Calculations on tetragonal YSi2TaO8 (space group I-4m2) with GGA-PBE yield a hole mass (harmonic mean over directions) of 2.442 m_e.
With GGA-PBEsol, we obtain for rhombohedral KLiBi2O6 (space group R32) (remark: doubtful: the gap is so narrow that the bands may be inverted) a mean electron effective mass of 1.06 m_e.
Calculations on tetragonal LuNbO4 (space group P-4m2) (P = 8 GPa) with HSE06@PBE yield a calculated smallest direct gap of 4.456 eV.
Calculations on trigonal CdMg2Bi2 (space group P-3m1) with GGA-PBEsol yield a density of states within about 0.2 eV of the Fermi level of 0.290 states/eV per atom.
With PET-OMat-S (machine-learned potential), we obtain for Rb2GeS3 (space group C2/m) (+4.5% biaxial strain in the (001) plane) an energy relative to the unstrained cell of 9.633 meV/atom and a mean in-plane stress, positive in tension of 0.940 GPa.
Calculations on rhombohedral Sn2SeTe (space group R-3m) (P = 6 GPa) with GGA-PBE yield a volume of 27.0 Å³/atom.
Calculations on In2AlP2Sb (space group Imm2) (+2% uniaxial strain along [001]) with r2SCAN meta-GGA yield a mean electron effective mass of 0.09 m_e.
With GGA-PBEsol, we obtain for monoclinic LaScSi2O7 (space group C2) (P = 16 GPa) (remark: doubtful) a hole mass (harmonic mean over directions) of 1.998 m_e.
In the lab, NbN (hexagonal) shows a density of 8.4 g/cm³. Calculations on tetragonal NbN (space group I41md) with GGA-PBEsol yield a density of 8.333 g/cm³, a mean distance to the nearest neighbour of 2.205 Å, a lattice constant a of 2.885 Å, a lattice constant c of 10.24 Å and a mean distance from the N site to its 6 nearest neighbours of 2.219 Å.
Calculations on cubic MgLa4Co (space group F-43m) with GGA-PBE yield a largest spin moment on one atom of 0.000 μB.
As measured, Zn0.75Mg0.25S (alloy, P63mc) has a band gap of 3.95 eV (film, 300 K, optical transmission). With HSE06@PBE, we obtain for trigonal MgZn3S4 (space group P3m1) (-3.6% uniaxial deformation along [0001]) a calculated smallest direct gap of 3.543 eV.
When Mn3AlC (perovskite type, Pm-3m) at ambient pressure is measured, the ordered moment is 1.25 μB (for Mn). Calculations on cubic Mn3AlC (space group Pm-3m) (P = 5 GPa) with r2SCAN meta-GGA yield a density of states within about 0.2 eV of the Fermi level of 0.572 states/eV per atom, a spin polarisation near the Fermi level of -36.70 % and a largest spin moment on one atom of 3.121 μB.
When NbS2 (3-layer polytype, R3m) at ambient pressure is measured, the highest zone-centre phonon is 450 cm⁻¹ (Raman spectroscopy). With rev-vdW-DF2, we obtain for 2H-NbS2 (P = 8 GPa) (remark: without LO-TO splitting) a highest zone-center phonon frequency of 418 cm-1.
As measured, SrSe (Fm-3m) has a smallest direct gap of 4.47 eV (NaCl structure, 2 K, at X). Calculations on rocksalt SrSe with HSE06@PBE yield a calculated smallest direct gap of 3.787 eV.
Calculations on monoclinic Ta2N2PCl (space group Pc) with GGA-PBE yield a volume of 14.5 Å³/atom.
With PBE0@PBE, we obtain for CdMg2ZnS3Se (space group Cm) (+1.2% biaxial strain in the (001) plane) a calculated band gap of 3.67 eV.
Experiment gives BiMnO3 (perovskite) a density of 8.43 g/cm³ (from unit-cell volume). With GGA-PBE, we obtain for rhombohedral BiMnO3 (space group R3m) a density of 7.983 g/cm³, a mean distance to the nearest neighbour of 2.024 Å, a lattice constant a of 5.609 Å, a lattice constant c of 7.143 Å and a mean distance from the Mn site to its 6 nearest neighbours of 2.019 Å.
With SevenNet-l3i5 (machine-learned potential), we obtain for GeSi3O8 (space group P2/m) (+1% biaxial strain in the (001) plane) an energy relative to the unstrained cell of 2.606 meV/atom and a mean in-plane stress, positive in tension of 4.974 GPa.
With DFT-LDA, we obtain for hexagonal Cd3B2Ge3C2 (space group P-6m2) (P = 6 GPa) a calculated band gap of 0.00 eV.
In the lab, CdIn2S4 (Fd-3m) shows a volume of 22.48 Å³/atom (diffraction). Calculations on monoclinic CdIn2S4 (space group C2) with PET-OMat-S (machine-learned potential) yield a volume of 27.1 Å³/atom.
With GGA-PBE, we obtain for hexagonal Ta7Co6B8 (space group P6/m) a lattice constant a of 8.893 Å and a lattice constant c of 3.286 Å.
With GGA-PBE, we obtain for tetragonal TeSe2 (space group P43212) (remark: without LO-TO splitting) a highest zone-center phonon frequency of 193 cm-1.
With GGA-PBE, we obtain for trigonal Ba2CrMnO6 (space group P-3m1) (+2% equibiaxial strain in (0001)) a strain normal to the (0001) plane of -0.481 %.
Measurements on CuCrO2 (R-3m) at ambient pressure find a volume of 10.91 Å³/atom (diffraction). Calculations on monoclinic CuCrO2 (space group C2/m) (P = 10 GPa) with MACE-MPA-0 (machine-learned potential) (remark: doubtful: it relaxed to a cell whose proportions differ from the given one's by over 8%) yield a volume of 10.9 Å³/atom.
Calculations on In5PAs4 (space group R3m) with PET-MAD-S 1.6 (machine-learned potential) yield a volume of 27.8 Å³/atom.
Calculations on MoRu2Ir2Al4 (space group P3m1) (-1.5% uniaxial strain along [0001]) with r2SCAN meta-GGA yield a lattice constant a of 4.112 Å, a lattice constant c of 10.32 Å, a density of 8.684 g/cm³, a mean distance to the nearest neighbour of 2.488 Å, a shortest distance from Mo to its first shell of neighbours of 2.499 Å and a longest distance from Mo to its first shell of neighbours of 2.654 Å.
Calculations on tetragonal IrCo2NiAl4 (space group P4/mmm) with r2SCAN meta-GGA yield a net magnetic moment of 0.14 μB/atom.
In experiments on unstrained In2S3 (β, tetragonal, spinel type, I41/amd), the smallest direct gap is 2.03 eV. Calculations on corundum-type In2S3 (+1.6% equibiaxial strain in (0001)) with GW (G₀W₀@PBE) (remark: doubtful: the step to a band edge, which was taken from another method's bands, may not hold here) yield a calculated smallest direct gap of 0.766 eV.
As measured, unstrained ZnAl2S4 (spinel, Fd-3m) has a density of 3.29 g/cm³ (calculated from lattice parameter). With GGA-PBE, we obtain for α-ZnAl2S4 (+0.8% uniaxial deformation along [110]) a density of 3.189 g/cm³, a mean distance to the nearest neighbour of 2.376 Å, a shortest distance from Al to its first shell of neighbours of 2.424 Å, a longest distance from Al to its first shell of neighbours of 2.437 Å and a mean transverse strain of -0.211 %.
With GGA-PBE, we obtain for a sheet of FeSe (+1% uniaxial strain along a shortest lattice vector) (remark: doubtful) a density of states within about 0.2 eV of the Fermi level of 0.711 states/eV per atom, an energy relative to the unstrained cell of 0.455 meV/atom and a uniaxial stress, positive in tension of 0.466 N/m.
With GGA-PBEsol, we obtain for rhombohedral Sc2Ni2SnTe (space group R3m) a formation energy of -0.85 eV/atom.
With r2SCAN meta-GGA, we obtain for tetragonal Fe2CoNi2 (space group I4mm) (remark: doubtful: it includes the strain energy of another functional's geometry) a formation energy of -0.01 eV/atom.